Compound & Symmetry & Case & Method & Remark & Cell volume per atom [Å^3/atom] & experimental value \\
\hline
Hg2 Mg2 Se3 Te1 & R3m, No. 160 & -1% biaxial strain in the (11-20) plane & MACE-MPA-0 (machine-learned potential) & - & 30.5 & - \\
Mg2Cd3S5 & R-3m & - & r2SCAN & - & 19.3 & - \\
La1 Pd1 Y1 Zn1 & Amm2, No. 38 & - & HSE06 & - & 25.2 & - \\
Rb2TeO3 (rubidium tellurite) & P321, No. 150 & -0.75% biaxial strain in the (0001) plane & PBEsol & - & 22.4 & unstrained Rb2TeO3 (C2/m): volume 22.73 Å³/atom (diffraction) \\
Hf3 O8 V1 & Immm, No. 71 & - & PBEsol & - & 11.8 & - \\
Cu1 Mg2 Sc1 & F-43m, No. 216 & - & vdW-DF3-opt1 & - & 18.0 & - \\
F3 Na3 O3 Te1 & R3, No. 146 & at 6 GPa & PBEsol & - & 12.2 & - \\
Au & Fm-3m & -3% uniaxial strain along [001] & r2SCAN+SOC & doubtful: the k-mesh, or the interpolation on it, may be too coarse & 17.3 & unstrained Au (Fm-3m): volume 16.96 Å³/atom (diffraction) \\